First-principles data

Q: What does hybrid DFT (HSE06) give for Sr substituting for Y in YPtPdIn [P63mc] (1 in 8)?
A: The substitution energy E_sub is 1.44 eV.

Task: estimate the DFT (PBEsol) result for an As dopant on a Se site in Ag2 Mg1 Se4 Sn1 [I-42m] (dopant: As, 12.5%) (remark: doubtful).
Answer: M_tot per cell 0.247 Bohr magnetons and maximum local spin moment 0.058 Bohr magnetons

Task: estimate the MS1 result for a Ru dopant on an Ag site in Ag1 Al1 Te2 [I-42d] (dopant: Ru, 10%).
Answer: M_tot per cell 3 Bohr magnetons and maximum local spin moment 2.010 Bohr magnetons

Q: What does SevenNet-0 (machine-learned potential) give for Pt7Ni4 [P-1]?
A: The bulk elastic modulus is 238 GPa.

Q: What does MACE-MPA-0 (machine-learned potential) give for Mo2RhNi [I4/mmm]?
A: The bulk elastic modulus is 252 GPa.

Q: What does optB88-vdW give for Ni1 Rh4 [C2/m]?
A: The N(E) within ~0.4 eV of EF is 1.489 states/eV per atom, the spin polarization near the Fermi level is -4.92 % and the maximum local spin moment is 0.339 Bohr magnetons.

Task: estimate the DFT (PBEsol) result for the (110) face of Nb3 Ru4 Ta1 [P4/mmm] (8.6 Å slab).
Answer: WF 4.70 eV

Q: What does hybrid DFT (HSE06) give for cubic Cs2NaAlF6 [Fm-3m]?
A: The mean atomic volume is 16.3 Å³/atom.
As measured, Cs2NaAlF6 (R-3m) has a volume of 16.42 Å³/atom (diffraction).

Task: estimate the BEEF-vdW result for the (100) face of La1 O1 Se2 Te1 [P4/nmm] (6.2 Å slab).
Answer: WF 4.81 eV

Q: What does DFT (PBEsol) give for a Mg dopant on a Sn site in ilmenite-type ZnSnO3 (1/8 substitution)?
A: The M_tot per cell is 2 Bohr magnetons and the maximum local spin moment is 0.171 Bohr magnetons.

Task: estimate the DFT (PBEsol) result for Mg3CdS3Se [Pmmm].
Answer: bulk elastic modulus 76 GPa

Q: What does DFT (r2SCAN) give for the neutral H interstitial in Ag1 Ca1 Pt4 [F-43m] (supercell size: 24 atoms)?
A: The N(E) within ~0.4 eV of EF is 0.503 states/eV per atom.

Q: What does hybrid DFT (HSE06) give for In2 Rh2 Sn1 [P4/mbm]?
A: The N(E) within ~0.4 eV of EF is 0.325 states/eV per atom.

Q: What does PET-OMAD-S (machine-learned potential) give for a neutral Ag vacancy (14-fold site) in Ag3 Ge1 Mg4 [R-3m] (32-atom supercell, referenced to the pure elements)?
A: The E_f is 0.44 eV.

Task: estimate the SOGGA result for a neutral Sb vacancy in As1 Ga2 Sb1 [P21] (supercell size: 32 atoms).
Answer: N(E) within ~0.4 eV of EF 0.389 states/eV per atom

Task: estimate the MACE-MPA-0 (machine-learned potential) result for Ag6 Cu2 Fe1 [Fmmm].
Answer: bulk elastic modulus 95 GPa